DFT results

When BaLu2MgO5 (Immm) is calculated with DFT (r2SCAN), the volume per atom is 13.2 Å³/atom.
When LiLa2MoO6 (P21/c) is measured, the volume is 12.54 Å³/atom (295 K, diffraction). We ran DFT (r2SCAN) on double perovskite LiLa₂MoO₆ and found that its volume per atom is 12.5 Å³/atom.
Measurements on NbSeI (F-43m) find a volume of 25.95 Å³/atom (diffraction). We ran r2SCAN+rVV10 on NbSeI (R3m) and found that its volume per atom is 26.5 Å³/atom.
When HfCo₃B (Pm-3m) is calculated with DFT (r2SCAN), the volume per atom is 11.3 Å³/atom.
Experimentally, Na2CrCl4 (P21/c) has a volume of 22.69 Å³/atom (diffraction). We ran r2SCAN+rVV10 on Na₂CrCl₄ (P2₁/c) and found that its volume per atom is 21.9 Å³/atom.
Experiment gives LiSi2BO6 (P21) a volume of 11.12 Å³/atom (diffraction). When LiSi₂BO₆ (P1) is calculated with DFT (r2SCAN), the volume per atom is 10.6 Å³/atom.
When disodium hexachloropalladate (R-3) is calculated with r2SCAN+rVV10, the volume per atom is 22.9 Å³/atom.
We ran r2SCAN+U on RbVO2 (I-42d) and found that its volume per atom is 17.0 Å³/atom.
When sodium yttrium bromide (C2/m) is calculated with DFT (PBE), the volume per atom is 32.8 Å³/atom.
We ran r2SCAN+U on MnFeAlO₄ (Imma) and found that its volume per atom is 10.5 Å³/atom.
Experiment gives PbZnF6 (R-3) a volume of 13.86 Å³/atom (diffraction). We ran r2SCAN+rVV10 on PbZnF₆ (R-3) and found that its volume per atom is 13.2 Å³/atom.
When YH₂S₂I (P2₁/m) is calculated with r2SCAN+D4, the volume per atom is 20.8 Å³/atom.
We ran DFT (r2SCAN) on LiCu₂Ga (P6₃/mmc) and found that its volume per atom is 13.7 Å³/atom.
When WMo₂Si₆ (I4/mmm) is calculated with DFT (r2SCAN), the volume per atom is 13.4 Å³/atom.
When YbHfO3 (Pnma) (no spin) is calculated with r2SCAN+U, the volume per atom is 12.7 Å³/atom.
We ran r2SCAN+U on Ac₂ZnNiO₅ (Ima2) and found that its volume per atom is 14.4 Å³/atom.
When Na₃Mn₄O₈ (C2/m) is calculated with DFT (r2SCAN), the volume per atom is 11.1 Å³/atom.
When SrCr2O4 (Pmmn) is measured, the volume is 12.51 Å³/atom (diffraction). When SrCr₂O₄ (Fd-3m) is calculated with DFT (r2SCAN), the volume per atom is 12.5 Å³/atom.
As measured, Ni2MnSn (Fm-3m) has a volume of 13.91 Å³/atom (diffraction). We ran r2SCAN+rVV10 on Heusler Ni2MnSn (Fm-3m) and found that its volume per atom is 13.5 Å³/atom.
We ran r2SCAN+D4 on C₂N₄TeS (P2₁) and found that its volume per atom is 16.4 Å³/atom.
When BeAl2O4 (Pnma) is measured, the volume is 8.16 Å³/atom (diffraction). When beryllium aluminium oxide (Fd-3m) is calculated with DFT (r2SCAN), the volume per atom is 8.1 Å³/atom.
In experiments on MgHg2 (I4/mmm), the volume is 21.60 Å³/atom (diffraction). When MgHg₂ (Pnma) is calculated with DFT (PBE), the volume per atom is 22.9 Å³/atom.
We ran DFT (PBE) on Sc₂Be₃C₃ (P6₃/mmc) and found that its volume per atom is 9.6 Å³/atom.
When NaCu₃S₂ (P-3m1) is calculated with hybrid DFT (HSE06), the volume per atom is 22.1 Å³/atom.